1. triclinic CuV₂O₆: r2SCAN+D3(BJ) net moment 0.11 μB/atom
2. delta-WN, point defect Ta_W, 1 in every 18 substituted: AM05 density of states within about 0.4 eV of the Fermi level 0.511 states/eV per atom
3. Sn₂Pb₂Si₄C₅Ge₃ (space group Pm): r²SCAN density of states within about 0.4 eV of the Fermi level 0.177 states/eV per atom, energy of mixing from Sn4Si4C5Ge3 and Pb4Si4C5Ge3 in the Pm structure -16.26 meV/atom
4. ScAlO3 (space group R32): r2SCAN0 calculated band gap 7.56 eV
5. fcc Ag(001) slab, 12.2 Å slab: EAM (force field) surface energy 0.70 J/m2; vs expt.: Ag (Fm-3m): mean surface energy 1.14 J/m² (crystal-vapor)
6. AuCuAl₄(100) slab (space group I422), 9.2 Å slab: GGA-PBEsol work function 4.16 eV
7. Ga₂AlN₃ (space group P3m1), point defect V_Al⁰, 24-atom simulation cell: GGA-PBE (remark: doubtful) net spin moment of the cell 1 μB
8. PtNiSi₂(010) slab (space group Pmn2₁), 5.4 Å slab: GGA-PBE work function 5.01 eV
9. In₂Al₂S₅O (space group C2): GGA-PBEsol volume 17.7 Å³/atom
10. Mn₃Sn(0001) slab (space group P6₃/mmc), 4.2 Å slab: GGA-PBE net moment 2.22 μB/atom
11. W₂Mo(001) slab (space group I4/mmm), 9.5 Å slab: PW91 density of states within about 0.2 eV of the Fermi level 0.973 states/eV per atom
12. ordered Ta₀.₅Nb₀.₅C(112̄0) slab (space group P6̄m2), 3.7 Å slab: GGA-PBEsol calculated band gap 0.00 eV
13. ordered LiTa₀.₅Nb₀.₅O₃ (space group R3̄): GGA-PBE hole mass (harmonic mean over directions) 1.711 m_e
14. AgAlTe2 (space group I-42d): LDA calculated smallest direct gap 1.099 eV; vs expt.: band gap 2.27 eV
15. ordered PbS₀.₅Se₀.₅(110) slab (space group P4/mmm), 6.0 Å slab: GGA-PBE ionization energy 4.29 eV
16. GeAs (space group I4mm), (100) surface, 16.8 Å film: WC (remark: doubtful: it includes the strain energy of another functional's geometry) surface energy 0.73 J/m2
17. ordered Sn₀.₅Ge₀.₅S₂ (space group P2/m), atomically thin sheet, 1L nanosheet: PET-OMat-S (machine-learned potential) (remark: doubtful: it includes the strain energy of another functional's geometry) energy of formation -0.28 eV/atom
18. LuScAl₂O₆ (space group P3̄m1): HSE06 calculated band gap 5.51 eV
19. ordered In₀.₅Ga₀.₅P (space group Cm), point defect Se_P (site 2 of 6), 1 in every 18 substituted: r²SCAN substitution energy 0.71 eV
20. Ga5PAs4 (space group Cm), neutral As vacancy (site 1 of 4), 30-atom cell: r²SCAN mean outward shift of the defect site's first shell of neighbours -0.237 Å, largest shift of a host atom 0.327 Å
21. W2C (space group Pbcn), (010) surface, 12.1 Å film: PET-OMAD-S (machine-learned potential) surface energy 3.44 J/m2
22. B1 InN, point defect Si_N, 1 in every 16 substituted: HSE06+D3(BJ)-ATM calculated gap between filled and empty levels 0.000 eV
23. Li2NbBiO6 (space group R-3), (11-20) surface, 10.4 Å film: GGA-PBEsol surface energy 1.02 J/m2
24. ordered PbSe₀.₅Te₀.₅(001) slab (space group P1̄), 7.3 Å slab: LDA (remark: doubtful: it includes the strain energy of another functional's geometry) surface energy 0.58 J/m2
25. ordered HfSn₀.₅Si₀.₅O₄ (space group I4̄m2), point defect V_Hf⁰ (4-fold site), 24-atom cell, chemical potentials of the pure elements: r²SCAN defect formation energy 18.51 eV
26. PdNiSi₂(010) slab (space group Pmc2₁), 17.5 Å slab: GGA-PBE density of states within about 0.2 eV of the Fermi level 0.407 states/eV per atom
27. thortveitite-type Y₂Si₂O₇(110) slab, 5.4 Å slab: HSE06@PBE electron affinity 2.07 eV
28. InCu7O4 (space group C2/m), neutral Cu vacancy (site 3 of 4), 24-atom cell, from the pure elements: PBE+D3(BJ) (remark: doubtful: it includes the strain energy of another functional's geometry) defect formation energy 0.55 eV
29. ordered Sc₀.₆Al₀.₄N(010) slab (space group Immm), 8.9 Å slab: GGA-PBE surface energy 0.99 J/m2
30. AlSb (space group F-43m), (110) surface, 13.1 Å film: GGA-PBEsol electron affinity 4.28 eV; vs expt.: electron affinity 3.6 eV ((110) face, photoelectric threshold minus the band gap)
31. Ni4InSb (space group P-6m2): PET-OMat-S (machine-learned potential) energy of formation -0.08 eV/atom
32. HfSnO4 (space group P21/c): GGA-PBEsol volume 12.4 Å³/atom